Calculated properties

Compound, Space group, System, Functional, Remark, Result, observed
La₄Hf₃O₁₂, "R3̄, No. 148", -, TPSS, -, direction-averaged hole mass mh (harmonic mean) 1.173 m_0, -
C54 titanium disilicide, -, under biaxial strain of +2% in the (001) plane, MACE-MPA-0 (machine-learned potential), -, atomic volume 14.5 Å³/atom, unstrained TiSi2 (Fddd): volume 14.14 Å³/atom (diffraction)
Zn₄TeSe₂S, "P4̄2m, No. 111", -, WC, doubtful: it includes the strain energy of another functional's geometry, formation enthalpy -0.60 eV atom⁻¹, -
SnSi4C5, I-4, -, GGA-PBEsol, -, direction-averaged hole mass mh (harmonic mean) 0.477 m_0; VRH shear modulus G 159.9 GPa; E_VRH 379.6 GPa; c11 382.3 GPa; c12 93.13 GPa, -